Computed values

- triclinic SrCu2SiS3Se [P1]: hybrid DFT (HSE06) me* 0.44 m₀
- Cu3Au-type HfIr3: HISS (remark: without LO-TO splitting) highest phonon wavenumber at q = 0 (without LO–TO splitting) 187 cm^-1
- orthorhombic Ag4Si [Cmmm]: DFT (PBEsol) V/N 17.3 Å³ per atom
- HfGe2 [Cmcm], -3% biaxial strain in the (010) plane: DFT (r2SCAN) lattice parameter along the a axis 3.671 angstrom, b 15.46 angstrom, unit cell dimension c 3.642 angstrom, crystallographic density Dx 10.41 g/cm³, average nearest-neighbor distance ⟨dNN⟩ 2.610 angstrom, shortest Ge nearest-neighbour distance 2.540 angstrom; vs expt.: HfGe2 (Cmcm): a = 3.793 Å (polycrystal, powder X-ray diffraction, on the paper's own axes)